First-principles data

Compound  Symmetry  Case  measured  Functional  Theoretical band gap [eV]
ScIn2AlO6  R3, No. 146  at a pressure of 5 GPa  -  hybrid DFT (HSE06)  4.72
ordered Sn0.25Ge0.25Si0.5O2  Cmm2, No. 35  (001) biaxial strain, ε = -2%  -  HSE06@PBE  4.72
CsAgCl2  Cmcm  -  optical gap = 4.38 eV (powder, indirect, microcrystals grown with NaCl additive (Na/Ag = 0.5), Tauc plot)  SCAN  2.85
TaTiO4  Cmmm  -  -  hybrid DFT (HSE06)  0.00
PbHfMoO6  F-43m, No. 216  -  -  DFT (r2SCAN)  1.63
CdSiO3  Cm  on the lattice of ZnSiO3  unstrained CdSiO3 (P21/c): band gap = 5.1 eV (powder, 10 K, synchrotron UV-VUV luminescence excitation edge)  DFT (PBE)  0.34
ordered WS1.5Se0.5  P-3m1, No. 164  ordered P-3m1 structure with 5% unlike-atom pairs  -  r2SCAN0  1.96
Pb2CaWO6  Fm-3m  -  -  DFT (LDA)  2.29